First-principles data

β-potassium sulphate | BLYP | cell volume per atom: 17.0 A^3/atom [experiment: volume 15.17 Å³/atom (15 K, diffraction)]
Ce6Si4S17 (P-1) | r2SCAN+rVV10 | magnetic moment: 0.15 Bohr magnetons per atom
TiFe (Pm-3m) | PBE | longitudinal elastic wave velocity: 6.98 km s⁻¹ | shear sound velocity: 3.84 km s⁻¹ | Debye temp.: 539 K [experiment: Debye temperature 529 K (CsCl type, Mossbauer lattice temperature from 78-295 K slope, bare Fe atom mass assumed, 57Fe Mossbauer recoil-free fraction)]
monoclinic GaTe (C2/m), on the r2SCAN+rVV10 structure | HISS | computed bandgap energy: 1.92 eV [experiment: band gap 1.66 eV (298 K)]
zircon-type holmium orthovanadate | PBE0 | c$_{33}$: 336 GPa | c$_{44}$: 51.3 GPa | c$_{66}$: 20.3 GPa [experiment: C33 310.5 GPa, C44 48.5 GPa, C66 16.07 GPa]
tetragonal BiOI (P4/nmm) | r2SCAN+D3 (remark: without LO-TO splitting) | highest optical phonon frequency at Γ: 449 cm^-1
NbAu2 (P6/mmm) | MACE-MPA-0 (a learned potential that was trained on PBE), at its own relaxed structure and not DFT's | formation energy: -0.12 eV atom⁻¹
spinel ZnGa2O4 (Fd-3m) | optB86b-vdW | formation energy: -1.92 eV atom⁻¹
B1 sodium iodide | MACE-MPA-0 (a learned potential that was trained on PBE), at its own relaxed structure and not DFT's | cell volume per atom: 34.9 A^3/atom [experiment: volume 33.90 Å³/atom (diffraction)]
Ca2Mg5Si8O22(OH)2 (C2/m) | r2SCANh (remark: of the electrons alone, at long wavelengths) | n: 1.60 | optical anisotropy Δn: 0.0283 [experiment: refractive index 1.616 (tremolite, single crystal, at 589 nm, single listed index), size of the birefringence 0.0265 (tremolite, single crystal)]
RbTbSe$_{2}$ (R$\bar{3}$m, rhombohedral) | PBE (remark: 4f levels left out) | computed minimum vertical gap between the valence and conduction bands: 2.64 eV
Laves phase CsBi$_{2}$ (Fd$\bar{3}$m, cubic) | HSE06+D3 | unit-cell edge length a: 9.501 Å [experiment: a = 9.746 Å (C15)]
CdCl2-type CoCl2 (R-3m), on the r2SCAN+D4 structure | HSE06 (remark: on the structure from r²SCAN+D4, of the electrons alone, at long wavelengths) | n: 1.84 | optical anisotropy Δn: 0.204 [experiment: refractive index 1.51 (at 630 nm)]
NaV$_{2}$O$_{4}$ (C2/c, monoclinic) | r2SCAN+U | unit-cell edge length a: 11.641 Å | cell parameter along the b axis: 5.992 Å | unit-cell edge length c: 4.936 Å | unit cell parameter beta: 104.92 °
α-iron(III) oxide | HSE06+D3 | cell volume per atom: 9.9 A^3/atom [experiment: volume 10.06 Å³/atom (diffraction)]
ThCr2Si2-type BaPd$_{2}$As$_{2}$ (I4/mmm, tetragonal) | vdW-DF-cx | cell volume per atom: 20.7 A^3/atom
CsGdHgSe$_{3}$ (Cmcm, orthorhombic) | BEEF-vdW (remark: in its own antiferromagnetic order) | magnetic moment: 0.00 Bohr magnetons per atom
wurtz-stannite copper zinc silicon sulfide | PBE | cell volume per atom: 18.4 A^3/atom [experiment: volume 18.26 Å³/atom (296 K, diffraction)]
aeschynite-type calcium metatantalate | r2SCAN+D3 | unit-cell edge length a: 11.063 Å | cell parameter along the b axis: 7.485 Å | unit-cell edge length c: 5.340 Å [experiment: a = 11.068, b = 7.505, c = 5.378 Å (diffraction, on the paper's own axes)]
manganese bromide (MnBr$_{2}$) (P$\bar{3}$m1, trigonal) | RPBE | cell volume per atom: 35.5 A^3/atom
K$_{2}$EuSiSe$_{5}$ (P2$_{1}$/c, monoclinic) | AM05 | cell volume per atom: 28.2 A^3/atom [experiment: volume 28.44 Å³/atom (171 K, diffraction)]
lithium metagermanate (Li$_{2}$GeO$_{3}$) (Cmc2$_{1}$, orthorhombic) | PBE | cell volume per atom: 11.0 A^3/atom [experiment: volume 10.66 Å³/atom (diffraction)]
zirconium silicon sulfide (ZrSiS) (P4/nmm, tetragonal) | RPBE | c$_{33}$: 156 GPa | c$_{44}$: 80.7 GPa | c$_{66}$: 117 GPa
orthopyroxene-type manganese metagermanate | PBE | cell volume per atom: 12.7 A^3/atom [experiment: volume 12.07 Å³/atom (diffraction)]
CoGa3 (P42/mnm) | rev-vdW-DF2 | cell volume per atom: 15.7 A^3/atom [experiment: volume 15.33 Å³/atom (diffraction)]
Bi$_{2}$I$_{4}$O$_{13}$ (P2$_{1}$2$_{1}$2$_{1}$, orthorhombic) | BEEF-vdW | computed bandgap energy: 3.32 eV
Cs2MgGe3Se8 (P212121) | RPBE (remark: it relaxed far from the starting structure) | unit-cell edge length a: 7.999 Å | cell parameter along the b axis: 15.044 Å | unit-cell edge length c: 18.463 Å [experiment: a = 7.663, b = 12.724, c = 17.772 Å (293 K, diffraction, on the paper's own axes)]
EuCd$_{2}$P$_{2}$ (P$\bar{3}$m1, trigonal) | PBE0 | computed minimum vertical gap between the valence and conduction bands: 1.54 eV [experiment: band gap 1.23 eV (4 K, infrared transmission edge)]
chalcopyrite silver indium sulfide | PBE | computed bandgap energy: 0.33 eV [experiment: band gap 1.9 eV (chalcopyrite, direct, at unspecified low temperature, electroreflectance)]
LaRu$_{4}$Sb$_{12}$ (Im$\bar{3}$, cubic) | rev-vdW-DF2 | isotropic shear modulus: 50.6 GPa | isotropic modulus of elasticity E: 130 GPa | ν$_{iso}$: 0.279 | c$_{11}$: 196 GPa | c$_{12}$: 48.9 GPa | c$_{13}$: 48.9 GPa [experiment: C11 167.6 GPa (single crystal, 77 K, ultrasound)]
mercury(I) sulfate (Hg$_{2}$SO$_{4}$) (P2/c, monoclinic) | PBE+D3 | unit-cell edge length a: 6.280 Å | cell parameter along the b axis: 4.521 Å | unit-cell edge length c: 8.607 Å | unit cell parameter beta: 92.60 ° [experiment: a = 6.277, b = 4.429, c = 8.36 Å (single crystal, 295 K, single-crystal X-ray diffraction, on the paper's own axes)]
rock salt sodium bromide | PBE+D3 | cell volume per atom: 25.6 A^3/atom [experiment: volume 26.65 Å³/atom (305 K, diffraction)]